First-principles data

Compound	Space group	Method	Remark	Result	experiment
monoclinic ZnCu$_{2}$SiTe$_{2}$Se$_{2}$	C2	HSE06	-	calculated min. direct gap 1.40 eV; calculated band gap including spin-orbit coupling 1.25 eV	-
tetragonal UCs$_{2}$O$_{4}$	I4/mmm	HSE06	-	calculated min. direct gap 3.81 eV	-
trigonal ZrBaTeO$_{6}$	P312	HSE06	-	calculated min. direct gap 4.37 eV	-
monoclinic Pb$_{3}$Na$_{2}$I$_{8}$	C2/m	HSE06	-	calculated min. direct gap 3.39 eV	-
monoclinic SnHf$_{3}$O$_{8}$	P2	HSE06	-	calculated min. direct gap 5.70 eV	-
rhombohedral GaS	R$\bar{3}$m	HSE06+D3	-	calculated min. direct gap 2.58 eV; calculated band gap including spin-orbit coupling 2.24 eV; calculated density 4.04 g/cc; energy relative to competing phases 6 meV per atom	GaS (3-layer polytype, R-3m): band gap 2.55 eV (film, room-temperature photoluminescence); GaS (hexagonal (lamellar), P63/mmc): density 3.86 g/cm³
tetragonal HgLi$_{2}$SiSe$_{4}$	I$\bar{4}$2m	r2SCAN+rVV10	-	calculated min. direct gap 1.76 eV	-
monoclinic BiLiBr$_{4}$	C2/m	HSE06	-	calculated min. direct gap 3.19 eV	-
orthorhombic Zr$_{2}$I$_{3}$Cl$_{3}$	Amm2	HSE06	-	calculated min. direct gap 0.91 eV; calculated band gap including spin-orbit coupling 0.80 eV	-
orthorhombic BiSbSe$_{3}$	-	HSE06	-	calculated min. direct gap 1.45 eV	-
monoclinic Sn$_{5}$BF$_{13}$	P2$_{1}$/c	HSE06	-	calculated min. direct gap 4.94 eV; calculated band gap including spin-orbit coupling 4.90 eV	-
orthorhombic GaBi$_{3}$O$_{6}$	Cmc2$_{1}$	HSE06	-	calculated min. direct gap 4.04 eV; calculated band gap including spin-orbit coupling 3.14 eV; calculated density 8.34 g/cc; energy relative to competing phases 64 meV per atom	-
monoclinic SnGa$_{4}$S$_{7}$	Pc	HSE06	-	calculated min. direct gap 3.56 eV; calculated band gap including spin-orbit coupling 3.31 eV	band gap 3.1 eV (monoclinic), band gap 3.1 eV
monoclinic TmSrF$_{5}$	C2/c	HSE06	4f levels left out	calculated min. direct gap 9.60 eV	-
tetragonal MgGeTeO$_{6}$	P4$_{2}$nm	HSE06	-	calculated min. direct gap 3.10 eV; calculated band gap including spin-orbit coupling 3.11 eV	-
triclinic Cu$_{8}$Si$_{3}$CS$_{12}$	P1	B3LYP	-	calculated min. direct gap 1.88 eV; calculated density 3.51 g/cc; energy relative to competing phases 67 meV per atom	-